EuGe2-type barium disilicide, (11-20) in-plane biaxial strain of -1.5%
functional: DFT (PBEsol)
V/N: 23.9 Å3/atom
experiment: unstrained BaSi2 (P-3m1): volume = 25.20 Å³/atom (diffraction)

Al2Ga2N3P (P3m1), (0001) in-plane biaxial strain of +1.6%
functional: LAK
V/N: 13.4 Å3/atom

LiNO4Zn (I-4)
functional: DFT (PBEsol)
V/N: 10.4 Å3/atom

CsO4I (F-43m)
functional: DFT (PBEsol)
V/N: 24.9 Å3/atom
experiment: CsO4I (Pnma): volume = 21.20 Å³/atom (diffraction)